Formula, Space group, System, Method, Remark, Result, experimental value
hexagonal zinc telluride, "P63mc, hexagonal", external pressure of 1.5 GPa, PET-OMAD-S (machine-learned potential), -, "average lattice thermal conductivity at 300 K 16.75 W/(m·K); lattice contribution to the thermal conductivity normal to the c axis at 300 K 16.01 W/(m·K); κL,c(300 K) 18.22 W/(m·K); average lattice thermal conductivity of the isotopically pure crystal at 300 K 17.53 W/(m·K)", "ZnTe (F-43m) at ambient pressure: thermal conductivity = 0.18 W/(cm K) (300 K, lattice part); ZnTe (cubic, F-43m) at ambient pressure: thermal conductivity = 0.18 W/(cm K) (300 K)"
cubic strontium fluoride, -, (110) plane strained biaxially by -0.75%, PET-OMAD-S (machine-learned potential), -, average lattice thermal conductivity at 300 K 8.336 W/(m·K); average lattice thermal conductivity of the isotopically pure crystal at 300 K 8.348 W/(m·K), "unstrained SrF2 (Fm-3m): thermal conductivity = 8.07 W/(m K) (single crystal, 300 K)"
NaTlO2, "R-3m, rhombohedral", -, PET-MAD-S 1.6 (machine-learned potential), -, "average lattice thermal conductivity at 300 K 5.652 W/(m·K); lattice contribution to the thermal conductivity normal to the c axis at 300 K 6.446 W/(m·K); κL,c(300 K) 4.064 W/(m·K); average lattice thermal conductivity of the isotopically pure crystal at 300 K 5.658 W/(m·K)", -
rock-salt MgS, Fm-3m, -, DFT-PBEsol, -, average lattice thermal conductivity at 300 K 18.70 W/(m·K); average lattice thermal conductivity of the isotopically pure crystal at 300 K 19.72 W/(m·K), -
perovskite KMgF3, Pm-3m, -, PET-MAD-S 1.6+D3(BJ) (machine-learned potential), -, average lattice thermal conductivity at 300 K 8.329 W/(m·K); average lattice thermal conductivity of the isotopically pure crystal at 300 K 8.413 W/(m·K), thermal conductivity = 10 W/(m K) (295 K)
hexagonal zinc sulphide, -, -, PET-OMat-S (machine-learned potential), -, "average lattice thermal conductivity at 300 K 31.99 W/(m·K); lattice contribution to the thermal conductivity normal to the c axis at 300 K 31.86 W/(m·K); κL,c(300 K) 32.27 W/(m·K); average lattice thermal conductivity of the isotopically pure crystal at 300 K 35.38 W/(m·K)", "ZnS (phase not stated): thermal conductivity = 27 W/(m K) (polycrystal, CVD, multispectral grade); ZnS (wurtzite, P63mc): thermal conductivity = 27 W/(m K) (in the basal plane); ZnS (zincblende, F-43m): thermal conductivity = 26.5 W/(m K) (273 K)"
Ga3BP4, "P-43m, cubic", -, PET-OMat-S (machine-learned potential), doubtful, average lattice thermal conductivity at 300 K 41.47 W/(m·K); average lattice thermal conductivity of the isotopically pure crystal at 300 K 43.90 W/(m·K), -
NaMgAs, "P4/nmm, tetragonal", (001) plane strained biaxially by -1%, PET-OMat-S (machine-learned potential), -, "average lattice thermal conductivity at 300 K 2.311 W/(m·K); lattice contribution to the thermal conductivity normal to the c axis at 300 K 2.748 W/(m·K); κL,c(300 K) 1.437 W/(m·K); average lattice thermal conductivity of the isotopically pure crystal at 300 K 2.353 W/(m·K)", -
K4BeAs2, R-3m, -, PET-OMat-S (machine-learned potential), -, "average lattice thermal conductivity at 300 K 0.967 W/(m·K); lattice contribution to the thermal conductivity normal to the c axis at 300 K 0.996 W/(m·K); κL,c(300 K) 0.909 W/(m·K); average lattice thermal conductivity of the isotopically pure crystal at 300 K 0.968 W/(m·K)", -
gahnite (zinc aluminate), -, -, PET-OMAD-S (machine-learned potential), -, average lattice thermal conductivity at 300 K 24.74 W/(m·K); average lattice thermal conductivity of the isotopically pure crystal at 300 K 25.41 W/(m·K), "thermal conductivity = 27.3 W/(m K) (ceramic, 97.0% dense, xenon flash)"
zincblende cadmium selenide, -, -, DFT-PBEsol, -, average lattice thermal conductivity at 300 K 8.616 W/(m·K); average lattice thermal conductivity of the isotopically pure crystal at 300 K 8.916 W/(m·K), "CdSe (wurtzite, P63mc): thermal conductivity = 6.2 W/(m K) (single crystal)"
α-AlF3, R-3c, +3% biaxial strain in the (0001) plane, DFT-PBEsol, doubtful, "average lattice thermal conductivity at 300 K 15.10 W/(m·K); lattice contribution to the thermal conductivity normal to the c axis at 300 K 14.64 W/(m·K); κL,c(300 K) 16.01 W/(m·K); average lattice thermal conductivity of the isotopically pure crystal at 300 K 15.10 W/(m·K)", "AlF3 (phase not stated): thermal conductivity = 0.31 W/(m K) (cross-plane, 0.194-0.544 um film on sapphire)"
lonsdaleite silicon, -, +0.8% axial strain in the [11-20] direction, PET-OMAD-S (machine-learned potential), -, "average lattice thermal conductivity at 300 K 91.04 W/(m·K); lattice contribution to the thermal conductivity normal to the c axis at 300 K 93.94 W/(m·K); κL,c(300 K) 85.24 W/(m·K); average lattice thermal conductivity of the isotopically pure crystal at 300 K 95.24 W/(m·K)", "unstrained Si (Fd-3m): thermal conductivity = 150 W/(m K) (bulk), thermal conductivity = 149 W/(m K) (from heat flux at 100 K/cm gradient); unstrained Si (cubic, Fd-3m): thermal conductivity = 1.56 W/(cm K)"
KZnSb, "P-6m2, hexagonal", -, PET-MAD-S 1.6 (machine-learned potential), -, "average lattice thermal conductivity at 300 K 4.290 W/(m·K); lattice contribution to the thermal conductivity normal to the c axis at 300 K 5.801 W/(m·K); κL,c(300 K) 1.266 W/(m·K); average lattice thermal conductivity of the isotopically pure crystal at 300 K 4.387 W/(m·K)", -
ordered Ga0.5In0.5P, "P-4m2, tetragonal", -, PET-OMAD-S (machine-learned potential), -, "average lattice thermal conductivity at 300 K 31.85 W/(m·K); lattice contribution to the thermal conductivity normal to the c axis at 300 K 35.16 W/(m·K); κL,c(300 K) 25.22 W/(m·K); average lattice thermal conductivity of the isotopically pure crystal at 300 K 32.71 W/(m·K)", -
ordered AlP0.5As0.5, "P3m1, trigonal", (11-20) plane strained biaxially by +2.4%, PET-OMat-S+D3(BJ) (machine-learned potential), -, "average lattice thermal conductivity at 300 K 45.32 W/(m·K); lattice contribution to the thermal conductivity normal to the c axis at 300 K 50.11 W/(m·K); κL,c(300 K) 35.74 W/(m·K); average lattice thermal conductivity of the isotopically pure crystal at 300 K 45.32 W/(m·K)", -